At the DFT (LDA) level, 2H-YCuO2 (at 6 GPa) shows a cell volume per atom of 14 Å³ per atom.
At the WC level, HfSnO4 (space group Cmmm, No. 65) shows a cell volume per atom of 12 Å³ per atom.
At the DFT-r2SCAN level, NiPt (space group P-6m2, No. 187) shows a DOS within ~0.2 eV of EF of 1.137 states/eV per atom, an average band velocity magnitude at EF of 3.045 10⁵ m/s, a spin polarisation in the vicinity of the Fermi level of -69.44 % and a largest on-site spin moment of 0.901 μ_B. As measured, Ni0.5Pt0.5 (alloy, Fm-3m) has an ordered moment of 0.28 μB (for Ni, magnetic diffuse neutron scattering).
At the DFT-PBE level, high-temperature LaBO3 (remark: without LO-TO splitting) shows a highest Γ-point phonon frequency of 1233 cm⁻¹.
At the DFT-PBEsol level, NaNO2 (space group Imm2) (+0.8% uniaxial strain along [010]) shows a cell volume per atom of 13 Å³ per atom. Experiment gives unstrained NaNO2 (Imm2) a volume of 13.92 Å³/atom (diffraction).
According to PET-OMat-S (machine-learned potential), K2SeO (space group P63mc, No. 186) (-1.6% uniaxial strain along [0001]) has a cell volume per atom of 27 Å³ per atom.
According to CHGNet 0.3.0 (machine-learned potential), MoW2N3 (space group I4/mmm) (at 4 GPa) has a cell volume per atom of 10 Å³ per atom.
According to DFT-PBE, In4V2O7 (space group P-3m1) has a Debye characteristic temperature from elastic data of 176.5 K.
According to DFT-PBE, TaSiC2 (space group P3m1) (+1% biaxial strain in the (0001) plane, other dimensions held) has a DOS within ~0.4 eV of EF of 0.336 states/eV per atom, a strain energy of 3.462 meV/atom and an average in-plane stress (tensile positive) of 4.510 GPa.
At the DFT-PBE level, Ir2NiCuAl4 (space group Cmmm) shows a DOS within ~0.2 eV of EF of 0.319 states/eV per atom.
At the revPBE level, L12 TiAl3 (space group Pm-3m, No. 221) shows a DOS within ~0.2 eV of EF of 0.580 states/eV per atom and an average band velocity magnitude at EF of 5.093 10⁵ m/s.
At the DFT (LDA) level, IrMn (space group P4/mmm, No. 123) (-3% uniaxial strain along [110]) shows a length of lattice vector a of 2.584 Å, a lattice parameter c of 3.616 Å, a density of 17.02 g/cm3, an avg. NN distance rNN of 2.543 Å, a shortest Mn–neighbor distance in the first coordination shell of 2.543 Å and a longest Mn bond length in the first coordination shell of 2.597 Å. Experiment gives unstrained IrMn (P4/mmm) a = 2.726, c = 3.643 Å (diffraction).
According to DFT-PBE, InAl2F9 (space group P4/mmm, No. 123) has a cell volume per atom of 14 Å³ per atom.
At the DFT-PBEsol level, Co3Ni3PdZn (space group P4mm, No. 99) (-1.5% biaxial strain in the (110) plane) shows a DOS within ~0.2 eV of EF of 1.214 states/eV per atom, a spin polarisation in the vicinity of the Fermi level of -73.31 %, a largest on-site spin moment of 1.730 μ_B, a strain energy of 4.434 meV/atom and an average in-plane stress (tensile positive) of -4.010 GPa.
At the DFT-PBE level, SrAu2As2 (space group P4/nmm, No. 129) (remark: doubtful: it includes the strain energy of another functional's geometry) shows an E_form of -0.5 eV per atom.
At the PBE+U level, SrTlMnO4 (space group P212121) shows a cell volume per atom of 16 Å³ per atom.
According to DFT-r2SCAN, a two-dimensional structure of CdI2 (+1% biaxial strain in its plane) has an avg. NN distance rNN of 3.023 Å, a vertical distance between the top and bottom atoms of 3.401 Å, a shortest I–neighbor distance in the first coordination shell of 3.023 Å and a longest I bond length in the first coordination shell of 3.023 Å.
According to DFT-PBEsol, Na4AgAlSn2 (space group C2/m, No. 12) has a cell volume per atom of 26 Å³ per atom.
At the DFT-PBE level, NbReSi4 (space group C2/m, No. 12) (+0.8% biaxial strain in the (001) plane) shows a longest Nb bond length in the first coordination shell of 2.670 Å and an out-of-plane strain normal to (001) of -0.432 %.
At the LAK level, SnGeSi2O8 (space group Cmm2, No. 35) shows a directional harmonic mean hole mass ⟨1/mh*⟩⁻¹ of 1.455 m_e.
According to MACE-MPA-0 (machine-learned potential), Fe2CuNi (space group P3m1, No. 156) has an E_form of 0.1 eV per atom.
According to HSE06@PBE, Sn4S5Se3 (space group Cm, No. 8) (-2.4% biaxial strain in the (001) plane) has a calculated Eg^dir of 1.034 eV. Measurements on unstrained SnS1.25Se0.75 (alloy, P-3m1) find an optical gap of 1.71 eV (300 K, piezoreflectance).
At the DFT-PBE level, Co4OsN4 (space group P-43m, No. 215) (on the lattice of Mg4OsN4) (remark: doubtful) shows a DOS within ~0.2 eV of EF of 0.697 states/eV per atom.
According to DFT-PBE, ZrNbO4 (space group R-3m, No. 166) (-2.25% uniaxial strain along [11-20]) has a DOS within ~0.2 eV of EF of 0.909 states/eV per atom, a strain energy of 2.774 meV/atom and a uniaxial stress (tension positive) of -3.472 GPa.